Simulation summary

Crystal & Symmetry & System & expt. & Method & Remark & Result \\
\hline
orthorhombic Fe$_{2}$Co & Fmmm & - & - & PBE & - & mean atomic volume 11 Å³ per atom \\
B1 PbTe(110) surface & - & slab thickness = 11.4 Å & - & PBEsol & - & mean nearest-neighbour distance 3.119 Å; film thickness measured between the outermost atomic centers 9.068 Å; smallest interatomic separation 3.067 Å \\
tetragonal NiZnAl$_{4}$(100) surface & I422 & slab thickness = 12.1 Å & - & LDA & - & N(E) within ~0.2 eV of E$_{F}$ 0.440 states/eV per atom \\
low cristobalite (SiO$_{2}$) & - & (001) surface plane, slab thickness = 8.6 Å & SiO2 (amorphous): mean surface energy 0.27 J/m² (surface enthalpy) & MACE-MPA-0+D3(BJ) (machine-learned potential) & - & specific surface energy 2.1 J/m2 \\
NiSi2 & Fm-3m & Sb substituting for Si, 1 in 16 & - & PBEsol & - & N(E) within ~0.4 eV of E$_{F}$ 0.320 states/eV per atom \\
BiSb5Se3Te6 & Cm & sheet, 2 layers & - & r2SCAN & doubtful & IP 5.0 eV \\
orthorhombic Sb$_{2}$Te$_{3}$ & Pnma & 2D sheet, 2 monolayers & - & PBE+D3(BJ) & - & theoretical minimum direct energy gap 0.661 eV \\
trigonal TiO$_{2}$(10$\bar{1}$1) surface & P3$_{1}$21 & slab thickness = 3.9 Å & - & r2SCAN & - & film thickness measured between the outermost atomic centers 2.000 Å \\
tetragonal ordered Na$_{0.5}$Li$_{0.5}$Cl & P4/mmm & - & - & PBEsol & without LO-TO splitting & highest optical phonon frequency at Γ 248 1/cm \\
β-InSe & - & Sb atom occupying a Se lattice site, substitution level 1/16 & undoped InSe (P63/mmc): band gap 1.27 eV (300 K, optical absorption) & PBE0 & - & theoretical largest gap near E$_{F}$ 0.805 eV; theoretical highest occupied to lowest unoccupied eigenvalue gap 0.000 eV \\
PbSe & - & (001) slab, approximately 9 Å thick, with Ge on the outermost Pb sites & - & HSE06@PBE & - & CBM depth below vacuum 4.4 eV \\
ZnTe & - & (10-10) film, about 11 Å thick, with Se for the outermost Te & - & HSE06@PBE & - & theoretical bandgap 2.4 eV \\
monoclinic ordered Sc$_{0.8}$In$_{0.2}$N(100) surface & C2/m & slab thickness = 13.8 Å & - & HSEsol & - & IP 3.7 eV \\
InTaS2Se2 & P21/c & (001) surface, 12.7 Å film & - & rev-vdW-DF2 & - & CBM depth below vacuum 5.7 eV \\
trigonal ZrSSe & P3m1 & 2D sheet, 2 monolayers & bulk ZrSSe (alloy, P-3m1): band gap 1.32 eV (optical absorption) & HSE06@PBE & - & theoretical bandgap 1.4 eV \\
monoclinic PtPdSi$_{2}$ & P2$_{1}$/m & - & - & PBE & - & N(E) within ~0.4 eV of E$_{F}$ 0.262 states/eV per atom \\
monoclinic SnPtSe$_{4}$ & C2/m & 2D sheet, 2 monolayers & - & r²SCAN+SOC & - & IP 5.6 eV \\
WTiO4 & Cmmm & (010) surface, 13.7 Å film & - & r2SCAN & - & work function 4.7 eV \\
monoclinic ordered Sn$_{0.5}$GeSi$_{1.5}$N$_{4}$ & Pm & neutral N-site vacancy (site 8 of 8), 28 atoms per supercell, pure elements as reference & - & r2SCAN & doubtful: it includes the strain energy of another functional's geometry & formation energy E$_{f}$ 5.7 eV \\
Mg3ZnS3Te & Amm2 & - & - & LDA & - & CBM effective mass 0.20 m₀ \\
orthorhombic TiNiSi$_{2}$(001) surface & Pmmn & slab thickness = 9.7 Å & - & PBEsol & - & theoretical bandgap 0.0 eV \\
tetragonal Ni$_{2}$MnGa & I4/mmm & - & Ni2MnGa (L2_1, Fm-3m): ordered moment 2.74 μB (for Mn, extrapolated to 0 K, polarised neutron scattering) & PBE & - & N(E) within ~0.2 eV of E$_{F}$ 0.459 states/eV per atom; average electron speed at the Fermi level 4.612 10⁵ m/s; spin polarization ratio near the Fermi energy 5.42 %; largest local magnetic moment (spin contribution) 3.219 Bohr magnetons \\
orthorhombic HfTiN(010) surface & Cmmm & slab thickness = 3.7 Å & - & PET-OMat-S (machine-learned potential) & - & specific surface energy 2.3 J/m2 \\
tetragonal PbSnTe$_{2}$(110) surface & P4/mmm & slab thickness = 12.7 Å & - & r2SCAN & - & CBM depth below vacuum 3.5 eV \\